DFT results

- ordered Hf<sub>0.25</sub>Zr<sub>0.75</sub>O<sub>2</sub> (P4/mmm): SevenNet-0 (machine-learned potential) cell volume per atom 11.3 A^3/atom
- α-cristobalite-like CO<sub>2</sub>: GGA-PBEsol cell volume per atom 7.6 A^3/atom [measured: CO2 (Pa-3): volume 14.82 Å³/atom (150 K, diffraction)]
- B2NP (P-6m2), at 2 GPa: PET-OMat-S+D3(BJ) (machine-learned potential) cell volume per atom 12.3 A^3/atom
- ordered In<sub>0.5</sub>Ga<sub>0.5</sub>P (P3m1): MACE-MPA-0+D3(BJ) (machine-learned potential) cell volume per atom 23.1 A^3/atom
- Ag<sub>3</sub>Cu<sub>3</sub>Sn<sub>2</sub> (Pmm2), -1.5% biaxial strain parallel to (001): MACE-MPA-0 (machine-learned potential) cell volume per atom 17.0 A^3/atom
- Ti<sub>12</sub>BCSi<sub>4</sub> (P-62m), +0.8% biaxial strain parallel to (0001): GGA-PBE cell volume per atom 14.6 A^3/atom
- LaRuSi (P4/nmm): r²SCAN cell volume per atom 21.6 A^3/atom [measured: volume 20.92 Å³/atom (diffraction)]
- HfSi<sub>2</sub>GeO<sub>8</sub> (P-1): MACE-MPA-0 (machine-learned potential) cell volume per atom 9.4 A^3/atom
- ordered AlAs<sub>0.75</sub>Sb<sub>0.25</sub> (R3m), +1% biaxial strain parallel to (0001): GFN1-xTB (tight binding) cell volume per atom 22.8 A^3/atom
- HgCdSeTe (R3m): AM05 cell volume per atom 31.8 A^3/atom
- ferroelectric LiNbO<sub>3</sub> (R3c), +3% biaxial strain parallel to (11-20): GGA-PBEsol cell volume per atom 10.9 A^3/atom [measured: unstrained LiNbO3 (R3c): volume 10.62 Å³/atom (300 K, diffraction)]
- ordered Sn<sub>0.125</sub>Si<sub>0.375</sub>Ge<sub>0.5</sub> (Cm), Cm configuration, 46% heteroatomic pairs: r²SCAN cell volume per atom 22.9 A^3/atom
- WReTe<sub>4</sub> (P-6m2), under 4 GPa pressure: rev-vdW-DF2 cell volume per atom 23.5 A^3/atom
- CuTaS<sub>3</sub> (Pnma), -1.5% uniaxial deformation along [001]: GGA-PBEsol cell volume per atom 18.9 A^3/atom [measured: unstrained CuTaS3 (Pnma): volume 19.80 Å³/atom (diffraction)]
- HfTa2NbC4 (R3m): GGA-PBEsol cell volume per atom 11.3 A^3/atom
- CoNiSn<sub>2</sub> (Pnnm): PET-OMat-S (machine-learned potential) cell volume per atom 17.3 A^3/atom
- ZnCdO2 (P4/mmm): SevenNet-l3i5 (machine-learned potential) cell volume per atom 12.2 A^3/atom
- TiVSi<sub>2</sub> (Pmmm): PET-MAD-S 1.6 (machine-learned potential) cell volume per atom 13.6 A^3/atom
- KGeI<sub>3</sub> (Pm-3m): DFT-LDA cell volume per atom 38.0 A^3/atom
- LuTa<sub>3</sub>O<sub>9</sub> (P2<sub>1</sub>/m), -0.75% biaxial strain parallel to (100): PET-OMAD-S (machine-learned potential) cell volume per atom 12.2 A^3/atom
- Ag<sub>2</sub>Sb<sub>8</sub>O<sub>21</sub> (C2/m): r²SCAN cell volume per atom 11.5 A^3/atom
- NiPtGeSi (Pm): GGA-PBE cell volume per atom 14.5 A^3/atom
- wurtzite ZnTe (P63mc): MACE-MPA-0 (machine-learned potential) cell volume per atom 29.9 A^3/atom [measured: volume 27.59 Å³/atom (diffraction)]
- TaMoN<sub>2</sub> (Imm2): GGA-PBEsol cell volume per atom 10.2 A^3/atom